Measurements on unstrained TeO2 (P41212) find a refractive index of 2.35. Measurements on unstrained TeO2 (alpha, tetragonal paratellurite, P41212) find an electronic permittivity of 5.38 (single crystal, along c, 300 K, FT-IR reflectance).
Task: estimate the PBEsol result for α-TeO2 (-2.4% uniaxial deformation along [110]).
Answer: lowest optical phonon at the zone centre (negative if imaginary) 58.25 cm⁻¹, mean electronic relative permittivity 6.233 and long-wavelength refractive index (mean over directions) 2.497